Computed values

Formula; Space group; Case; lab value; Functional; Volume [Å³ per atom]
orthorhombic NaNi₅F₁₂; Cmmm; -; -; PBE+U; 11.7
trigonal PbSiP₂; P3m1; pressure: 2 GPa; -; optB88-vdW; 25.4
tetragonal La₂ScGaO₆; P4/mmm; -; -; MACE-MPA-0 (machine-learned potential); 12.7
rhombohedral Mg₂TiGeO₆; R3; biaxially strained by -0.8% in the (101̄0) plane; -; rigid-ion Morse (force field); 10.1
tetragonal CoSbO₄; I4̄m2; -; -; DFT-PBEsol; 11.9
HfGeSi4N8; I-4; -; -; GFN1-xTB (tight binding); 11.3
NaCl-type TmP; -; -; -; DFT-r2SCAN; 22.1
BaSrZr2O6; Imm2; -; -; rigid-ion Morse (force field); 14.5
cubic ReNiAs; F4̄3m; -; -; MACE-MPA-0 (machine-learned potential); 15.1
orthorhombic LiSn₂B₄; Amm2; -; -; rev-vdW-DF2; 16.2
monoclinic TiSi₂O₆; C2; uniaxial strain ε = +1.6% along [010]; -; DFT-PBEsol; 15.0
orthorhombic RbNbWO₆; Imma; -; -; MACE-MPA-0+D3(BJ) (machine-learned potential); 15.8
orthorhombic ZrGe₃O₈; C222; -; -; DFT-PBEsol; 11.5
rhombohedral MgPbZn₄S₆; R3m; -; -; PET-OMat-S (machine-learned potential); 22.7
bcc Ta; -; pressure: 20 GPa; Ta (Im-3m) at ambient pressure: volume 18.06 Å³/atom (diffraction); PET-OMAD-S (machine-learned potential); 16.1
rhombohedral CdPbSSe; R3m; -; -; DFT-PBEsol; 23.9